We ran WC on TlAgMnSnBr6 (R3, No. 146) and found that its net spin moment is 0.50 μ_B/atom.

When Co2IrNi3Ga2 (P-4m2) (+1.5% biaxial strain in the (001) plane) is calculated with PBEsol, the net spin moment is 0.53 μ_B/atom.

We ran BEEF-vdW on NiV2MoO6 (R3, No. 146) (remark: not the ground state) and found that its net spin moment is 0.10 μ_B/atom.

We ran PBEsol on RhCo3P (Pm-3m, No. 221) and found that its net spin moment is 0.98 μ_B/atom.

When BaIrGeO6 (P312, No. 149) (+2% biaxial strain in the (0001) plane, other dimensions held) is calculated with N12, the net spin moment is 0.29 μ_B/atom.

We ran r2SCAN on MgNiSn2O6 (R3) (spins alternating (10-10) planes) and found that its net spin moment is 0.00 μ_B/atom.

When RbKMoCl4Br2 (C2) (+2.4% uniaxial strain along [001]) is calculated with HSE06, the net spin moment is 0.22 μ_B/atom.

When Np2Rh2Sn (P4/mbm, No. 127) (+1% uniaxial strain along [001]) is calculated with r2SCAN, the net spin moment is 1.44 μ_B/atom.

When Na2OsCl6 (R-3, No. 148) is calculated with HSE12s, the net spin moment is 0.22 μ_B/atom.

When TiCr2AlC2 (P63/mmc, No. 194) is calculated with r2SCAN, the net spin moment is 0.61 μ_B/atom.

When AlFeO3 (R3c, No. 161) is calculated with HSE06 (remark: not the ground state), the net spin moment is 1.00 μ_B/atom. Experimentally, AlFeO3 (orthorhombic, Pna21) has a saturation moment per atom of 0.08 μB (powder, approximate, spontaneous magnetization per Fe).

When Fe9Ge (C2/m, No. 12) is calculated with MS0, the net spin moment is 2.10 μ_B/atom.

We ran TM on TiAu2 (I4/mmm, No. 139) and found that its net spin moment is 0.14 μ_B/atom.

When Mn2CoSn (F-43m) is calculated with PBEsol+SOC, the net spin moment is 1.94 μ_B/atom. Experiment gives Mn2CoSn (F-43m) a saturation moment per atom of 0.745 μB (polycrystal, 5 K, SQUID).

When GdSH (P4/nmm, No. 129) (at 4 GPa) is calculated with HSE06, the net spin moment is 2.33 μ_B/atom.

When Mn3Co2PtNi2 (Fmmm) is calculated with LDA (remark: doubtful: the run may have ended in a false, metastable or unconverged electronic or spin state), the net spin moment is 0.99 μ_B/atom.

When FeRhPdMn (I-4m2, No. 119) (at 3 GPa) is calculated with PBEsol, the net spin moment is 0.03 μ_B/atom.

We ran PBEsol on Na2ScTiS4 (P2/m) and found that its net spin moment is 0.09 μ_B/atom.

We ran r2SCAN on Ag2UF6 (P-62m, No. 189) and found that its net spin moment is 0.22 μ_B/atom.

We ran r2SCAN on Heusler Co2MnGa (Fm-3m) and found that its net spin moment is 1.08 μ_B/atom. Experimentally, Co2MnGa (Fm-3m) has a saturation moment per atom of 1.01 μB (cubic Heusler).

When Cu4NiSi2S7 (C2) (at 3 GPa) is calculated with PBEsol, the net spin moment is 0.08 μ_B/atom.

When Zn2VSe4 (I-4, No. 82) (+2.4% biaxial strain in the (001) plane) is calculated with HSE06, the net spin moment is 0.14 μ_B/atom.

We ran r2SCAN on Sr2Fe2BiPN (Cm, No. 8) and found that its net spin moment is 0.03 μ_B/atom.

We ran PBEsol+SOC on Sc3CoAu2 (P4/mmm, No. 123) and found that its net spin moment is 0.08 μ_B/atom.

We ran PBEsol on Fe6PtNi (I4/mmm) and found that its net spin moment is 2.03 μ_B/atom.

When MnBiO4 (I41/amd, No. 141) (spins up-up-down-down) is calculated with LDA, the net spin moment is 0.00 μ_B/atom.

When ScIrCoGe (F-43m, No. 216) (at 5 GPa) is calculated with SCAN+rVV10, the net spin moment is 0.26 μ_B/atom.

We ran vdW-DF-cx on MoReS4 (P-6m2, No. 187) and found that its net spin moment is 0.06 μ_B/atom.

When Co2Cu5Ni5 (C2/m, No. 12) is calculated with PBEsol, the net spin moment is 0.45 μ_B/atom.

We ran HSE12s on Ni4Cu3 (I4/mmm, No. 139) (on the lattice of Zn4Cu3) (remark: doubtful: it relaxed to a cell whose proportions differ from the given one's by over 8%) and found that its net spin moment is 0.56 μ_B/atom.

When CoNiRu6 (Cmmm, No. 65) (on the lattice of CoNiCu6) is calculated with HSE06, the net spin moment is 0.96 μ_B/atom.

We ran PBEsol on Pd2Co3Pt2Ni (I-4m2, No. 119) (-0.75% biaxial strain in the (100) plane) and found that its net spin moment is 0.98 μ_B/atom.